NaNbSe2 (P63/mmc): theory against experiment

Lattice constant c
- calculated, PBE: 15.01 Å
- calculated, PBEsol: 14.89 Å
- experiment: 15.366 Å (diffraction)

Volume
- calculated, PET-MAD-S 1.6 (machine-learned potential): 20.45 Å³/atom
- calculated, HSE06: 20.16 Å³/atom
- calculated, PBE: 20.75 Å³/atom
- calculated, PET-OMAD-S (machine-learned potential): 19.99 Å³/atom
- calculated, optB86b-vdW: 20.31 Å³/atom
- calculated, LAK: 21.09 Å³/atom
- calculated, vdW-DF-cx: 20.46 Å³/atom
- calculated, PBEsol: 19.96 Å³/atom
- calculated, MACE-MPA-0 (machine-learned potential): 20.84 Å³/atom
- calculated, WC: 20.38 Å³/atom
- calculated, r2SCAN+rVV10: 20.14 Å³/atom
- calculated, LDA: 19.3 Å³/atom
- calculated, PET-OMat-S (machine-learned potential): 20.94 Å³/atom
- calculated, r²SCAN: 20.42 Å³/atom
- experiment: 20.10 Å³/atom (diffraction)

Lattice constant a
- calculated, PBE: 3.573 Å
- calculated, PBEsol: 3.517 Å
- experiment: 3.476 Å (diffraction)